Computed values

According to r²SCAN, CaPtP in P63/mmc, hexagonal has a bulk modulus of 101 GPa.

According to rSCAN, ZrZnCuIn in F-43m, cubic has an energy of formation of -0.2 eV/atom.

According to SevenNet-0 (machine-learned potential), Sc3Co2Sn in P4/mmm, tetragonal has a highest zone-centre vibration of the computed cell of 247.2 cm⁻¹.

At the MACE-MPA-0 (machine-learned potential) level, Zr2InAl in I-4m2, tetragonal shows a shear modulus (Hill average) of 45.98 GPa, a Young's modulus (Hill average) of 120.6 GPa, an elastic constant C11 of 160.6 GPa, an elastic constant C12 of 137.0 GPa, an elastic constant C13 of 56.62 GPa and an elastic constant C33 of 156.5 GPa.

According to r²SCAN, RuNiCuAl2 in I4mm, tetragonal has a calculated band gap of 0.0 eV.

According to PET-OMat-S (machine-learned potential), In4NPSbAs in I-4, tetragonal has a bulk modulus of 58 GPa.

At the GFN1-xTB (tight binding) level, InAlP2 in I-42d (-1.5% biaxial strain in the (001) plane) shows an energy relative to the unstrained cell of 3.194 meV/atom and a mean in-plane stress, positive in tension of -1.461 GPa.

At the optB86b-vdW level, AuGeAs in P3m1 shows a density of states within about 0.2 eV of the Fermi level of 0.463 states/eV per atom and a mean Fermi velocity of 9.714 10⁵ m/s.

According to r²SCAN+SOC, LaAgPt2Zn2 in Cccm, orthorhombic has a density of states within about 0.4 eV of the Fermi level of 0.421 states/eV per atom.

At the rev-vdW-DF2 level, merenskyite (palladium ditelluride) (ε_[11-20] = +1%, uniaxial) shows a volume of 26 Å³/atom. Experiment gives unstrained PdTe2 (P-3m1) a volume of 23.90 Å³/atom (113 K, diffraction).

According to r²SCAN+rVV10, PtAlF6 in C2/m, monoclinic has a lowest optical phonon at the zone centre (negative if imaginary) of 88.77 cm⁻¹.

According to r²SCAN, NiAgZn5 in P4/mmm, tetragonal has a volume of 15 Å³/atom.